Calculated properties

SnCd3Se2Te2 (P4mm, tetragonal) (-0.8% strain applied along the [110] axis) was studied in rev-vdW-DF2, where its cell volume per atom equals 26.5 Å3/atom.

ZrTiO4 (Cmmm, orthorhombic) ((001)-plane biaxial strain: -1%) was studied in rigid-ion Morse (force field), where its cell volume per atom equals 11.5 Å3/atom.

Within PET-OMat-S (machine-learned potential), Ag2PdP2O7 (C2/c, monoclinic) ((010)-plane biaxial strain: +2%) is found to have a cell volume per atom of 14.6 Å3/atom. Measurements on unstrained Ag2PdP2O7 (C2/c) find a volume of 13.71 Å³/atom (293 K, diffraction).

Within PET-OMAD-S (machine-learned potential), Ru5CuAl6 (Cmmm, orthorhombic) (-3.6% strain applied along the [001] axis) is found to have a cell volume per atom of 13.0 Å3/atom.

Within DFT-r2SCAN, ReSTe (F-43m) is found to have a cell volume per atom of 21.7 Å3/atom. When it is measured, the volume is 21.11 Å³/atom (296 K, diffraction).

Within rigid-ion Morse (force field), MgZnO2 (P3m1, trigonal) ((0001)-plane biaxial strain: -1%) is found to have a cell volume per atom of 11.8 Å3/atom.

rock-salt GeS was studied in DFT (LDA), where its cell volume per atom equals 18.5 Å3/atom. Experiment gives GeS (Pnma) a volume of 20.54 Å³/atom (diffraction).

ZnSnN2 (P-6m2, hexagonal) (-1% strain applied along the [1-100] axis) was studied in PET-MAD-S 1.6 (machine-learned potential), where its cell volume per atom equals 12.7 Å3/atom.

face-centered cubic Pb was studied in DFT-PBE, where its cell volume per atom equals 32.2 Å3/atom. Experimentally, it has a volume of 30.32 Å³/atom (diffraction).

Within PBE+D3(BJ), Sn4NbS2Se8 (P-3m1, trigonal) (at 6 gigapascals) is found to have a cell volume per atom of 21.4 Å3/atom.

Within DFT (LDA), In3NiSn (Cm) is found to have a cell volume per atom of 21.5 Å3/atom.

Ti2PtPdSi4 (Pm) was studied in TPSS, where its cell volume per atom equals 15.3 Å3/atom.